Simulation summary

In the lab, Cu3AsSe4 (I-42m) shows a formation enthalpy of -146.3 kJ/mol (powder, 298 K, EMF). According to r2SCAN+rVV10, Cu3AsSe4 (Pmn21) has an E_f of -0.17 eV per atom.
At the r2SCAN+rVV10, for the best-conducting or the mean polarisation level, Y4ZnTe3 (Cmmm) (remark: above a zero of ε1 at 0.42 eV that is too damped to count) shows a ħω_p of the lowest plasmon (most conductive polarisation or polarisation average) of 15.38 eV.
According to Boltzmann equation in r2SCAN+U, Na2Mn3O7 (P-1) has a wave-like tunneling fraction of the lattice thermal conductivity at 300 K from the Boltzmann transport equation with r2SCAN+U of 6.58 % and a mean fractional linewidth ⟨Γ/ω⟩ at T = 300 K from the r2SCAN+U phonon Boltzmann equation of 1.47 %.
At the r²SCAN level, CaY2BeO5 (Pna21) shows a bulk modulus B_0 of 162 GPa.
According to r²SCAN, sulvanite-type Cu3VTe4 (P-43m) has a lowest Grüneisen coefficient of Brillouin-zone-centre vibrations with frequencies exceeding 50 cm⁻¹ of -0.25, a mode Grüneisen parameter γ_i for the highest zone-centre optical mode of 0.18, a dω/dP of the highest-frequency Γ-point mode of 1.55 cm⁻¹ per GPa, a highest Γ-point phonon frequency without LO–TO splitting of 294 cm-1, a frequency–pressure slope of the highest-lying Raman line of 1.55 cm⁻¹ per GPa and a bulk modulus K under hydrostatic loading of 33 GPa.
According to DD-RSH-CAM, alpha-tetraphosphorus pentasulfide has a calculated excess of the smallest direct bandgap over the fundamental bandgap at the DD-RSH-CAM level of 0.05 eV.
According to r²SCAN, a CaUPt2Ge2(120) slab (Pmn21) has a surface energy per unit area of 1.16 J/m^2.
At the r²SCAN level, TaRhGa (Pnma) shows an E_f of -0.48 eV per atom.
According to AMSET without the carriers' screening of phonons (r2SCAN's bands fitted to HSE06's, with spin-orbit coupling), Zn5Te4S (Imm2) has a μ_e (AMSET, 900 K) of 84 cm²/Vs, a (S²σ)_max (n-type, T = 900 K, AMSET) of 4.8 μW/(cm K²), an AMSET thermopower at n = 10¹⁹ cm⁻³ and T = 900 K of -206 μV K⁻¹, a ZT at optimal n-type doping (T = 900 K, assumed κ_L) of 0.36, a μ_e (AMSET, 900 K, second-best axis) of 87 cm²/Vs and a polar optical phonon scattering rate of electrons in the pure crystal at 900 K of 102.4 per ps.
At the r²SCAN level, a Ba3SrMg2Te2O12(21-34) slab (R3m) shows a surface energy per unit area of 1.32 J/m^2.
According to r²SCAN, Y2Ni3Si5 (Ibam) has a net magnetic moment μ of 0.00 μB per atom.
At the r2SCAN+DMFT at 600 K with a fixed double counting level, Fe2Al3Si (Fd-3m) shows a relative resistivity variation (assumed scattering rate 1/τ → 0.1/τ) of 84 %.